Computed values

Task: estimate the HSE06@PBE result for the neutral Te vacancy in W2SSe2Te [P3m1] (24-site supercell).
Answer: computed largest gap near EF 1.043 eV and computed gap between the highest occupied and lowest unoccupied levels 1.043 eV

Q: What does DFT (LDA) give for the neutral Ga vacancy in NiGa2S4 (nickel thiogallate) [C2/m] (28-atom simulation cell, with respect to the elemental phases) (remark: doubtful: it includes the strain energy of another functional's geometry)?
A: The formation enthalpy is 2.34 eV.

Q: What does revPBE give for a (001)-oriented Li4RhH4 surface [I4/m] (8.0 Å slab)?
A: The E_vac − EF is 2.86 eV.

Q: What does DFT (PBEsol) give for the neutral C vacancy (next to 1 Nb and 3 Si) in NbSiC2 [R3m] (28-site supercell)?
A: The N(E) within ~0.4 eV of EF is 0.406 states/eV per atom.

Q: What does DFT (PBEsol) give for CsCl-type SmCd?
A: The magnetic moment is 2.97 μ_B/atom.
In experiments on it, the saturation moment per atom is 0.025 μB (polycrystal, 77 K, magnetization).

Task: estimate the DFT (PBEsol) result for the (11-20) surface of Zn2PI [R3m] (6.0 Å film).
Answer: computed band gap 2.00 eV

Q: What does DFT (PBEsol) give for WGeSi [I4mm]?
A: The elastic modulus C33 is 455.8 GPa and the elastic modulus C44 is 177.7 GPa.

Q: What does DFT (LDA) give for the (100) surface of MoPtNi [Imm2] (5.4 Å film)?
A: The N(E) within ~0.2 eV of EF is 0.777 states/eV per atom.

Task: estimate the revPBE result for a (11-20)-oriented Au2CdHfSn2 surface [R3m] (4.6 Å slab) (remark: doubtful: it includes the strain energy of another functional's geometry).
Answer: surface energy σ 0.84 J/m²

Task: estimate the DFT (r2SCAN) result for Sr incorporated on the Ba sublattice in BaSn5 [P6/mmm] (Sr doping level: 16.7%) (remark: doubtful).
Answer: N(E) within ~0.4 eV of EF 0.447 states/eV per atom

Task: estimate the RPBE result for a (110)-oriented SnSiO4 surface [C2221] (10.2 Å slab) (remark: doubtful: it includes the strain energy of another functional's geometry).
Answer: surface energy σ 0.55 J/m²

Task: estimate the DFT (PBEsol) result for a (010)-oriented YZrPt2 surface [Amm2] (3.5 Å slab).
Answer: N(E) within ~0.2 eV of EF 0.725 states/eV per atom

Task: estimate the DFT (PBEsol) result for the neutral B self-interstitial in ThRu2B2 [Fddd] (30-site supercell).
Answer: N(E) within ~0.4 eV of EF 0.406 states/eV per atom

Q: What does DFT (r2SCAN) give for As incorporated on the Se sublattice (next to 1 Hg and 3 Mg) in HgMg3S2Se2 [P3m1] (As doping level: 12.5%) (remark: doubtful: the moment doesn't fit the electron count, so bands are partly filled on this k-mesh)?
A: The net μ_spin per cell is 0.778 Bohr magnetons and the largest atomic spin magnetic moment is 0.240 Bohr magnetons.

Q: What does hybrid DFT (HSE06) give for Ge11Si [P1]?
A: The computed largest gap near EF is 0.835 eV and the computed gap between the highest occupied and lowest unoccupied levels is 0.835 eV.

Q: What does PBE+D3(BJ) give for epsilon-indium(II) selenide?
A: The lattice constant a is 4.037 angstrom, the cell parameter along the c axis is 16.55 angstrom, the crystallographic density Dx is 5.511 g/cm³, the mean nearest-neighbour (NN) spacing is 2.661 angstrom and the average interlayer distance d is 8.275 angstrom.
In experiments on it, a = 4.005, c = 16.64 Å (X-ray diffraction). In experiments on InSe (rhombohedral, R3m), the density is 5.59 g/cm³.

Task: estimate the DFT (PBE) result for a sheet of TaNbMo2S8.
Answer: N(E) within ~0.4 eV of EF 0.443 states/eV per atom and enthalpy of mixing from the two-dimensional end members NbMoS4 and TaMoS4 of the same structure type -0.333 meV atom⁻¹

Task: estimate the DFT (PBE) result for the (111) surface of Co3Cu [Pm-3m] (8.2 Å film).
Answer: magnetic moment 1.31 μ_B/atom

Task: estimate the hybrid DFT (HSE06) result for a (010)-oriented Cd5Se2Te3 surface [Cm] (9.1 Å slab).
Answer: E_vac − E_CBM 3.88 eV

Q: What does rev-vdW-DF2 give for a sheet of MnBi2S4 [R-3m] (1L)?
A: The magnetic moment is 0.71 μ_B/atom.

Task: estimate the DFT (LDA) result for a (100)-oriented Ga3AsSb2 surface [I-4m2] (4.2 Å slab).
Answer: E_vac − E_CBM 4.31 eV

Task: estimate the r²SCAN+rVV10+SOC result for PbCa2F6 [P-3m1] (remark: doubtful: it includes the strain energy of another functional's geometry).
Answer: formation energy per atom -3.66 eV atom⁻¹

Task: estimate the DFT (LDA) result for NbMoN2 [Pmm2].
Answer: N(E) within ~0.4 eV of EF 0.382 states/eV per atom

Q: What does r²SCAN+rVV10 give for TaWS2Te2 [Cm] (remark: doubtful: it includes the strain energy of another functional's geometry)?
A: The formation energy per atom is -0.62 eV atom⁻¹.